* Sr2Ru2N3F3 (Fmm2, No. 42): SCAN DOS within ~0.2 eV of E_F 0.170 states/eV per atom
* MgCdZn2O4 (Pm, No. 6): GGA-PBE average nearest-neighbor distance at the 3-coordinate Zn site 1.997 Å
* YAl2Si2 (P-3m1), at 2 GPa: GGA-PBEsol average volume per atom 19.2 Å3/atom; vs experiment: YAl2Si2 (P-3m1) at ambient pressure: volume = 20.06 Å³/atom (diffraction)
* Ru2B3 (P63/mmc, No. 194), under biaxial strain of -0.5% in the (0001) plane: DFT-LDA DOS within ~0.2 eV of E_F 0.203 states/eV per atom, E_strain 0.986 meV atom⁻¹, average in-plane stress (tensile positive) -3.395 GPa
* HgSnNAs (P3m1): PET-OMAD-S (machine-learned potential) minimum optical phonon frequency ω_min at the Γ point (imaginary modes negative) 44.60 cm^-1
* WGeSi (I4mm, No. 107), under biaxial strain of -2% in the (001) plane: GGA-PBEsol calculated band gap 0.00 eV
* In2GaAlO6 (P-6m2, No. 187), under an applied pressure of 6 GPa: GGA-PBE volume change -3.135 %
* Cs3TaO8 (I-42m, No. 121), biaxially strained by +3% in the (110) plane, cell otherwise fixed: r²SCAN average nearest-neighbour interatomic distance 1.937 Å, min. Ta–1NN distance 2.014 Å, longest Ta–neighbour distance in the first coordination sphere 2.070 Å
* Pt4GeV (P-6m2, No. 187), under biaxial strain of -1.2% in the (0001) plane: DFT-LDA magnetization M 0.17 μB per atom
* HfGeO4 (P-4m2, No. 115): PBE+U (remark: doubtful: the cell is unstable against strain in DFT) elastic stiffness c11 232.1 GPa, elastic stiffness c12 254.5 GPa, elastic stiffness c13 73.68 GPa, elastic stiffness c33 170.1 GPa, elastic stiffness c44 -513.4 GPa
* ZrTe2 (P-3m1, No. 164), constrained to the IrTe2 lattice: DFT-LDA DOS within ~0.2 eV of E_F 0.419 states/eV per atom, ⟨v_F⟩ 4.500 10⁵ m/s
* GaAlN2 (R-3m, No. 166): DFT-LDA polycrystalline shear modulus in the Voigt-Reuss-Hill approximation 189.6 GPa, Young's modulus (Voigt–Reuss–Hill average) 456.4 GPa, elastic stiffness c11 567.8 GPa, elastic stiffness c12 123.8 GPa, elastic stiffness c13 76.97 GPa